* tetragonal TiRh2Li in P4/mmm, no. 123: PET-MAD-S 1.6 (machine-learned potential) V/N 13 Å3/atom
* tetragonal NbAuAl2 in P4/mmm, no. 123: optB88-vdW V/N 16 Å3/atom
* orthorhombic CrAlS3 in Cmc21, no. 36: rVV10 lowest zone-centre optic mode frequency (negative when imaginary) 79.35 1/cm
* cubic Sn6SiO8 in F-43m, no. 216, P = 2.5 GPa: r2SCAN+rVV10 calculated smallest direct gap 1.768 eV
* hexagonal K2NaBi in P63/mmc, no. 194, under biaxial strain of -2% in the (0001) plane: optB88-vdW (remark: doubtful: the gap is so narrow that the bands may be crossed or inverted) calculated energy band gap 0.0 eV
* CsScCdBr6 in P312: DD-r2SCANH calculated energy band gap 6.0 eV
* L12 TaRh3 in Pm-3m, no. 221, uniaxially strained by +2.4% along [001]: DFT-LDA V/N 14 Å3/atom [measured: unstrained TaRh3 (Pm-3m): volume = 14.38 Å³/atom (diffraction)]
* monoclinic ordered WSi0.5Ge0.5 in P2/m, no. 10: GGA-PBEsol N(E) within ~0.2 eV of EF 0.652 states/eV per atom, average Fermi velocity 6.692 10⁵ m/s, Hill shear modulus 69.03 GPa, Young's modulus E in the Hill approximation 187.2 GPa, Poisson's ratio (Voigt–Reuss–Hill average) 0.356, polycrystalline longitudinal elastic wave velocity vl 4.848 km s⁻¹
* rhombohedral W2TiSi2C5 in R3m, no. 160, uniaxially strained by +3% along [0001]: r²SCAN strain averaged over the two transverse directions -0.686 %
* tetragonal platinous oxide: DFT-LDA N(E) within ~0.4 eV of EF 0.288 states/eV per atom
* tetragonal ordered Ba0.5Ca0.5AgTeF in P4mm, no. 99: WC calculated energy band gap 1.0 eV
* orthorhombic ordered TiRh2Si0.5Ge0.5 in Cmmm, no. 65, +1.5% equibiaxial strain in (001), other strain components zero: PET-OMat-S (machine-learned potential) energy relative to the unstrained structure 9.343 meV per atom, mean biaxial stress (tension positive) 6.799 GPa
* hcp elemental cadmium, uniaxially strained by -0.75% along [11-20]: rSCAN N(E) within ~0.2 eV of EF 0.267 states/eV per atom, energy relative to the unstrained structure 0.331 meV per atom, uniaxial stress (+ tensile, − compressive) -0.321 GPa
* HfZrSnC in P-3m1: vdW-DF-cx N(E) within ~0.2 eV of EF 0.378 states/eV per atom
* tetragonal KAuSe2 in P4/mbm, no. 127, -3% equibiaxial strain in (100), other strain components zero: PET-MAD-S 1.6 (machine-learned potential) lowest zone-centre optic mode frequency (negative when imaginary) 25.97 1/cm
* rhombohedral Si5C3 in R3m, no. 160, uniaxially strained by -2% along [0001]: MACE-MPA-0 (machine-learned potential) V/N 12 Å3/atom